Simulation summary

Calculations on a sheet of VSnSe4 with GGA-PBEsol yield an electronic density of states near the Fermi level (within about 0.2 eV) of 0.451 states/eV per atom.
Calculations on TiZrSe4 in #10 (-0.75% biaxial strain parallel to (100)) with r2SCAN+D3(BJ) (remark: doubtful) yield an electronic density of states near the Fermi level (within about 0.2 eV) of 0.084 states/eV per atom.
Calculations on Sr3HfMn2O9 in P4/mmm with GGA-PBE (remark: not the ground state) yield a net spin moment of 0.40 μB/atom.
Calculations on CaLu2ZrCu4 in R-3m (+1.5% uniaxial strain along [0001], other dimensions held) with GGA-PBE yield a computed electronic band gap of 0.00 eV.
With r²SCAN, we obtain for TaW2Nb in #10 ((001) in-plane biaxial strain of -2.4%, no out-of-plane cell relaxation) a computed electronic band gap of 0.00 eV.
Calculations on Ti2NbHfO8 in #47 (at a pressure of 4 GPa) with r²SCAN yield a unit-cell edge length a of 3.038 angstrom, a b lattice parameter of 6.610 angstrom, a length of lattice vector c of 6.639 angstrom, a crystal density of 6.167 g/cc, a mean NN distance of 1.980 angstrom and a minimum first-shell distance around Hf of 2.043 angstrom.
Calculations on Cs2ClBr in P4/mmm with PBEsol+D3(BJ) yield a computed E_g (direct) of 4.728 eV.
Calculations on MgZnO2 in R-3m with LDA yield a computed E_g (direct) of 3.245 eV. As measured, MgZnO2 (alloy, P63mc) has a band gap of 4.5 eV (film).
Calculations on CuZn2GaSe4 in R3m (+1% biaxial strain in the (0001) plane) with GGA-PBEsol yield an electronic density of states near the Fermi level (within about 0.2 eV) of 0.215 states/eV per atom, a strain energy per atom of 1.659 meV/atom and a ⟨σ_∥⟩ (tension positive) of 1.204 GPa.
Calculations on HgLi3 in #225 with GGA-PBEsol (remark: without LO-TO splitting) yield a highest-frequency Γ mode without LO–TO splitting of 361 cm^-1.
With GGA-PBEsol, we obtain for CoRh in #166 (-3% biaxial strain parallel to (11-20)) an electronic density of states near the Fermi level (within about 0.2 eV) of 1.261 states/eV per atom, an average Fermi velocity of 3.569 10⁵ m/s, a spin polarisation near the Fermi level of -12.59 %, a maximum local spin moment of 1.584 Bohr magnetons and a ⟨σ_∥⟩ (tension positive) of -17.14 GPa.
Calculations on Pb3Ge5 in #156 with PET-OMat-S (machine-learned potential) yield a minimum optical phonon frequency ω_min at the Γ point (imaginary modes negative) of 18.05 cm^-1.
With LDA, we obtain for ZnGe2O5 in P-1 an effective mass of electrons of 0.25 m_0.
With GGA-PBEsol, we obtain for Hf4Co4Si7 in #139 (+2% uniaxial strain parallel to [001]) a unit-cell edge length a of 12.69 angstrom, a length of lattice vector c of 5.088 angstrom, a crystal density of 9.289 g/cc, a mean NN distance of 2.451 angstrom, a minimum first-shell distance around Hf of 2.671 angstrom and a longest Hf bond length in the first coordination shell of 3.491 angstrom. Experimentally, unstrained Hf4Co4Si7 (Co4Zr4Ge7 type, I4/mmm) has a = 12.73, c = 5.02 Å.
With r²SCAN, we obtain for Al2InSb3 in #156 (at a pressure of 4.5 GPa) a hole eff. mass (directional harmonic avg.) of 0.185 m_0.
Calculations on NiO in R-3m (-1.2% uniaxial strain along [0001]) with LDA yield a net spin moment of 0.00 μB/atom.
Calculations on MoNbW2Ge2Si6 in #6 (-2% biaxial strain parallel to (001)) with GGA-PBE yield an electronic density of states near the Fermi level (within about 0.4 eV) of 0.232 states/eV per atom.
Calculations on Cd2Zn3MgO6 in #8 (+2% biaxial strain parallel to (100)) with GGA-PBE yield a hole eff. mass (directional harmonic avg.) of 0.408 m_0, a strain energy per atom of 4.405 meV/atom and a ⟨σ_∥⟩ (tension positive) of 2.670 GPa.
Calculations on Hf2SrPbO6 in #225 with GGA-PBEsol yield an E − E(P4/mmm) of -0.12 meV/atom.
With GGA-PBEsol, we obtain for VTiSi2 in #166 a minimum optical phonon frequency ω_min at the Γ point (imaginary modes negative) of 219.6 cm^-1.
With PBE+D3(BJ), we obtain for BiGaInCl in #186 a mean atomic volume of 31.6 Å3/atom.
With GGA-PBEsol, we obtain for Ga2InP2As in #156 (at a pressure of 2 GPa) a mean atomic volume of 22.1 Å3/atom.
Calculations on AlBN2 in #156 ((0001) in-plane biaxial strain of -4.5%, no out-of-plane cell relaxation) with GGA-PBE yield a minimum optical phonon frequency ω_min at the Γ point (imaginary modes negative) of 136.2 cm^-1 and a mean electronic dielectric constant ε_∞ of 4.805.
With GGA-PBE, we obtain for Pt2Fe in #164 a net spin moment of 1.23 μB/atom.